C13, by material and method

α-TeO2 (P41212): calculated: MACE-MPA-0 (machine-learned potential) 20.44 GPa; r2SCAN meta-GGA 18.3 GPa; DFT (PBEsol) 20.53 GPa | lab: 21.2 GPa (paratellurite, 298 K); 22 GPa (tetragonal, single crystal)
PbFCl-type SrBrF: calculated: PET-OMAD-S (machine-learned potential) 33.29 GPa; DFT (PBEsol) 36.13 GPa; r2SCAN meta-GGA 33.7 GPa | lab: 35 GPa
ferroelectric LiTaO3 (R3c): calculated: r2SCAN meta-GGA 84.89 GPa; PET-OMat-S (machine-learned potential) 80.27 GPa; DFT (PBE) 77.15 GPa; DFT (PBEsol) 85.27 GPa; DFT-LDA 93.36 GPa | lab: 80 GPa (single crystal, 298 K, constant field); 81.2 GPa (single crystal, 298 K); 83.41 GPa (296 K, ultrasonic velocities); 83.6 GPa (at constant electric field, at about 296 K, from ultrasonic velocities, on a single crystal)
YNi2B2C (I4/mmm): calculated: r²SCANh 152 GPa; HSE06 hybrid DFT 156 GPa; DFT (PBEsol) 151 GPa; r2SCAN meta-GGA 144 GPa; PBE0 154 GPa | lab: 125 GPa (single crystal, 300 K, resonant ultrasound spectroscopy)
alpha-quartz GeO2 (P3121): calculated: PET-MAD-S 1.6 (machine-learned potential) 23.65 GPa; DFT (PBE) 23.9 GPa; DFT (PBEsol) 23.28 GPa; MACE-MPA-0 (machine-learned potential) 26.75 GPa; WC 27.25 GPa | lab: 32 GPa (single crystal, Brillouin scattering)
CsNiCl3 (P63/mmc): calculated: PET-OMat-S (machine-learned potential) 6.64 GPa; DFT (PBE) 5.91 GPa; r²SCAN+rVV10 9.27 GPa; r²SCAN+U+rVV10 8.5 GPa | lab: 10 GPa (295 K, ultrasonic phase comparison)
trigonal Te (P3121): calculated: PBE+SOC 18.99 GPa; DFT (PBEsol) 33.76 GPa; DFT (PBE) 19.96 GPa; DFT-LDA 35.78 GPa; r2SCAN meta-GGA 17 GPa | lab: 24.9 GPa (trigonal, single crystal, 298 K)
tetragonal PbTiO3 (P4mm): calculated: DFT (PBE) 47.24 GPa; r2SCAN meta-GGA 65.2 GPa; DFT-LDA 87.26 GPa; PBE+U 46.69 GPa; DFT (PBEsol) 75.06 GPa | lab: 70 GPa (tetragonal); 77 GPa (single crystal, Brillouin scattering)
InPS4 (I-4): calculated: DFT (PBE) 14.63 GPa; DFT-LDA 25.69 GPa; r2SCAN meta-GGA 20.6 GPa; PET-OMAD-S+D3(BJ) (machine-learned potential) 22.78 GPa; DFT (PBEsol) 19.35 GPa | lab: 23.8 GPa (Brillouin scattering); 26.6 GPa (Brillouin scattering)
urea (CH4ON2) (P-421m): calculated: r²SCAN+rVV10 12.1 GPa | lab: 9.2 GPa (293 K, adiabatic constants)
beta-GaS (P63/mmc): calculated: revPBE+D3 13.2 GPa; DFT-LDA 10.6 GPa; OFR2 6 GPa; PBE0 0.8 GPa; DFT (PBEsol) 3.7 GPa | lab: 15 GPa (295 K, ultrasound); 14.3 GPa (single crystal)
rutile ZnF2: calculated: HSE06 hybrid DFT 88.7 GPa; DFT-LDA 109 GPa; DFT (PBE) 81.6 GPa; DFT (PBEsol) 94.51 GPa; revPBE+D3 80.8 GPa | lab: 83 GPa
AlB2-type CrB2: calculated: DFT (PBE) 104 GPa; DFT (PBEsol) 216 GPa; vdW-DF2 84.4 GPa; DFT-LDA 203 GPa; HSE06 hybrid DFT 65.44 GPa | lab: 119.7 GPa (single crystal, 300 K, rectangular parallelepiped resonance)
alpha-MoSi2 (I4/mmm): calculated: HSE06 hybrid DFT 96.6 GPa; DFT (PBE) 88.5 GPa; PBE0 96.1 GPa; DFT (PBEsol) 96.6 GPa; r2SCAN meta-GGA 93.6 GPa | lab: 83.8 GPa; 87.5 GPa (C11b, single crystal, 0 K values)
nitratine (NaNO3) (R-3c): calculated: r2SCAN meta-GGA 20.9 GPa; DFT (PBEsol) 18.59 GPa; MACE-MPA-0 (machine-learned potential) 15.33 GPa; PET-OMAD-S (machine-learned potential) 17.33 GPa; DFT-LDA 27.27 GPa | lab: 18 GPa (by ultrasonic pulse echo, on a single crystal); 19.3 GPa (nitratine, single crystal, 298 K); 17.96 GPa (ultrasonic)
α-LiIO3: calculated: PET-OMAD-S (machine-learned potential) 11.77 GPa; DFT (PBEsol) 12.32 GPa; r2SCAN meta-GGA 8.7 GPa | lab: 20.8 GPa (α, single crystal, constant electric field); 9.25 GPa (hexagonal, single crystal, 298 K, constant electric field)